First-principles data

Compound & Symmetry & Case & Method & Remark & Result & experiment \\
\hline
orthorhombic Sb$_{2}$Se$_{3}$ & #62 & - & PBE+D3 & - & longitudinal elastic wave velocity 2.97 km s⁻¹; v$_{T}$ 1.64 km s⁻¹; Θ$_{D}$ 179 K & Debye temperature = 177.1 K (calorimetric, PPMS relaxation calorimetry) \\
Magnéli phase V$_{5}$O$_{9}$ & #2 & - & revPBE+D3 & - & lattice constant a 5.456 angstrom; lattice parameter b 6.998 angstrom; lattice parameter c 8.354 angstrom; angle between the b and c axes 69.15 degrees; lattice parameter β 75.21 degrees; γ 70.96 degrees & a = 5.47 Å (four-circle X-ray diffraction, on the paper's own axes) \\
KV$_{2}$O$_{13}$I$_{3}$ & #46 & - & rVV10 & - & formation enthalpy -1.3 eV/atom & - \\
In$_{2}$Li$_{2}$GeS$_{6}$ & #9 & - & r²SCAN+rVV10 & - & lattice constant a 12.209 angstrom; lattice parameter b 7.078 angstrom; lattice parameter c 12.166 angstrom; lattice parameter β 110.27 degrees & a = 12.165, b = 7.084, c = 12.131 Å (single crystal, 296 K, single-crystal diffraction, on the paper's own axes) \\
ZnLi$_{2}$Ge & #216 & - & revPBE & - & atomic volume 15 A^3/atom & volume = 14.28 Å³/atom (diffraction) \\
hexagonal close-packed Y & - & - & r²SCAN & - & binding energy per atom relative to free atoms 4.13 eV/atom & cohesive energy = 431 kJ/mol (enthalpy of atomization) \\
L21 SnHfRu$_{2}$ & - & - & r²SCAN+D3 & - & formation enthalpy -0.7 eV/atom & - \\
ZnErCsSe$_{3}$ & #63 & - & r²SCAN+D4 & 4f levels left out & calculated electronic band gap 2.6 eV & optical gap = 2.56 eV (for the face normal to the 10.9 Å axis, at an unstated temperature, by optical absorption, on a single crystal) \\
AsI3 & R-3 & on the r2SCAN+rVV10 structure & r²SCAN0 & - & calculated electronic band gap 3.6 eV & band gap = 2.31 eV (90 K, indirect, optical absorption) \\
phenacite-type Zn$_{2}$GeO$_{4}$ & - & - & r²SCAN+D4 & - & atomic volume 13 A^3/atom & volume = 13.41 Å³/atom (diffraction) \\
olivine-type Mg$_{2}$GeSe$_{4}$ & - & - & vdW-DF3-opt2 & - & atomic volume 24 A^3/atom & - \\
IrNa$_{2}$O$_{3}$ & #12 & - & RPBE & without LO-TO splitting & highest Γ-point phonon frequency 530 cm^-1 & - \\
hexagonal Ce$_{2}$O$_{3}$ & - & - & r²SCAN & - & atomic volume 16 A^3/atom & Ce2O3 (P321): volume = 15.80 Å³/atom (diffraction) \\
rock-salt BaTe & Fm-3m & - & revPBE+D3 & - & calculated electronic band gap 1.6 eV & - \\
Mo3Sb7 & Im-3m & - & vdW-DF3-opt2 & - & longitudinal elastic wave velocity 4.67 km s⁻¹; v$_{T}$ 2.54 km s⁻¹; Θ$_{D}$ 299 K & Debye temperature = 283 K (polycrystal, calorimetric, relaxation calorimetry) \\
In$_{4}$Se$_{3}$ & #58 & - & HSE06+D3 & - & formation enthalpy -0.5 eV/atom & - \\
BiCu3S3 & P212121 & - & rVV10 & - & atomic volume 20 A^3/atom & volume = 19.26 Å³/atom (diffraction) \\
witherite (BaCO$_{3}$) & - & - & optB88-vdW & - & atomic volume 15 A^3/atom & volume = 15.19 Å³/atom (diffraction) \\
SnVRh$_{2}$ & #139 & - & AM05 & - & lattice constant a 4.008 angstrom; lattice parameter c 7.334 angstrom & a = 4.062, c = 7.291 Å (tetragonally distorted Heusler) \\
tetragonal Heusler SnFeRh$_{2}$ & - & - & PBEsol & - & formation enthalpy -0.3 eV/atom & - \\
EuZn2P2 & P-3m1 & - & BLYP & - & lattice constant a 4.181 angstrom; lattice parameter c 7.038 angstrom & a = 4.085, c = 7.002 Å (trigonal anti-La2O3 (CaAl2Si2) type, single crystal, 213 K, single-crystal X-ray diffraction) \\
V$_{2}$CaO$_{6}$ & #12 & - & revPBE+D3 & it relaxed far from the starting structure & ε$_{∞}$ 4.99 & - \\
pyrochlore Ti$_{2}$Yb$_{2}$O$_{7}$ & - & - & LAK & - & magnetic moment per atom 0.2 μB/atom & - \\
C15 Co$_{2}$Zr & - & - & BLYP & - & magnetic moment per atom 0.1 μB/atom & - \\
BiPS4 & Ibca & - & HSE06+D3 & - & calculated minimum direct energy gap 2.28 eV & - \\
fcc Sr & - & - & HSEsol & - & magnetic moment per atom 0.2 μB/atom & - \\
Ga$_{2}$SrO$_{4}$ & #14 & - & HSE06 & - & formation enthalpy -2.3 eV/atom & - \\
antifluorite PbMg$_{2}$ & - & - & PET-OMATPES (a learned potential that was trained on r²SCAN), at its own relaxed structure and not DFT's & - & atomic volume 27 A^3/atom & volume = 26.38 Å³/atom (293 K, diffraction) \\
rock-salt LaN & - & - & SCAN & - & atomic volume 19 A^3/atom & volume = 18.62 Å³/atom (diffraction) \\
CrC$_{6}$O$_{6}$ & #62 & - & optB86b-vdW & - & lattice constant a 11.488 angstrom; lattice parameter b 10.885 angstrom; lattice parameter c 6.183 angstrom & a = 11.474, b = 10.894, c = 6.189 Å (11 K, diffraction, on the paper's own axes) \\
Fe2MnSi & Fm-3m & - & PET-OMATPES (a learned potential that was trained on r²SCAN), at its own relaxed structure and not DFT's & - & atomic volume 11 A^3/atom & volume = 10.92 Å³/atom (diffraction) \\
D03 Mn$_{3}$Si & - & - & r²SCAN+D3 & - & lattice constant a 5.619 angstrom & a = 5.722 Å (DO3) \\